DFT results

PtAsF [P3m1] by r2SCAN+rVV10 -> calculated Eg 0.58 eV
AgO, film, in (101) orientation,, thickness ≈ 8 Å by LDA -> calculated Eg 0.00 eV
HfWO4 [I-4m2], (100) surface, 4.0 Å film by GGA-PBE -> calculated Eg 0.00 eV
LiAgGa2Te4 [I-4] by GGA-PBEsol -> calculated Eg 1.04 eV
B2 CsCl, (110) surface, 8.6 Å thick film by revTPSS -> calculated Eg 4.66 eV [experimental value: bulk CsCl (CsCl type, Pm-3m): band gap 8.3 eV (mostly low-temperature values)]
Cd4Zn2SeSTe4 [C2] by PBE+D4 -> calculated Eg 0.55 eV
cubic BN by HSEsol -> calculated Eg 5.70 eV [experimental value: band gap 6.4 eV (zincblende, 300 K)]
PbSiCTe [R3m], sheet, 2 layers by RPBE -> calculated Eg 0.48 eV
BaClBr [P4/nmm], (100) surface, 7.4 Å thick film by GGA-PBEsol -> calculated Eg 4.56 eV
α-quartz GeO2 [P3221], (0001) surface, 5.8 Å thick film by PBE0@PBE -> calculated Eg 4.56 eV [experimental value: bulk GeO2 (hexagonal, quartz type, P3121): band gap 6.6 eV]
Bi2Te3 [R-3m], sheet, 2 layers by LDA -> calculated Eg 0.48 eV [experimental value: Bi2Te3 (rhombohedral tetradymite, R-3m): band gap 0.14 eV (film, 10 layers, 300 K, ARPES)]
CaNiZnP2 [I-4m2], (100) surface, 5.8 Å thick film by GGA-PBEsol -> calculated Eg 0.00 eV
HfNF [Pmn21], (100) surface, 5.0 Å film by HSEsol -> calculated Eg 3.21 eV
LuAl2GaO6 [Cm] by HSE06@PBE -> calculated Eg 5.04 eV
ZrSnS4 [P2/m], nanosheet, 2 layers thick by r2SCAN+rVV10 -> calculated Eg 0.56 eV
CrMnAlSb [P21] by optB88-vdW -> calculated Eg 0.00 eV
MoSSe [P63mc], sheet, 2 layers by HSE06@PBE -> calculated Eg 1.38 eV [experimental value: MoSSe (P3m1): optical gap 1.68 eV (film, 1 layer, photoluminescence)]
PtCdInZn [P4mm] by revPBE -> calculated Eg 0.00 eV
LiOH [P4/nmm], nanosheet, 4 layers thick by PBEsol+D3(BJ) -> calculated Eg 3.86 eV
BaAu2PbO4 [C2/m], (010) surface, 7.6 Å film by GGA-PBE -> calculated Eg 0.20 eV
InGaN2 [Pmn21] by HSE06 -> calculated Eg 1.57 eV [experimental value: In0.5Ga0.5N (alloy, wurtzite, P63mc): band gap 1.75 eV (film, 295 K, optical absorption)]
fluorite-type SrF2, (311) surface, 10.6 Å thick film by r²SCAN -> calculated Eg 6.17 eV
TiSiC2 [R3m], (11-20) surface, 9.5 Å thick film by GGA-PBEsol -> calculated Eg 0.76 eV
Al2PAs [P3m1], (11-20) surface, 7.9 Å thick film by GGA-PBE -> calculated Eg 1.83 eV
galena (PbS) [Fm-3m], (001) surface, 9.0 Å film by HSEsol -> calculated Eg 1.44 eV [experimental value: bulk PbS (cubic, Fm-3m): band gap 0.41 eV (298 K)]
AuAgI2 [R3m] by PBE0@PBE -> calculated Eg 1.84 eV
SiSn [P63mc], (10-10) surface, 7.4 Å thick hydrogen-passivated film by HSE06@PBE -> calculated Eg 1.57 eV
K2PdF4 [I4/mmm] by GGA-PBE -> calculated Eg 0.00 eV
Si2N2O [Cmc21], (110) surface, 14.1 Å thick film by GGA-PBE -> calculated Eg 4.00 eV
Ga2AlP2As [P3m1], (11-20) surface, 7.9 Å thick film by HSE06@PBE -> calculated Eg 1.91 eV
AlGaN2 [P3m1], (11-20) surface, 6.3 Å thick film by GGA-PBE -> calculated Eg 2.14 eV
MgTaNbO6 [P-421m] by GGA-PBEsol -> calculated Eg 2.45 eV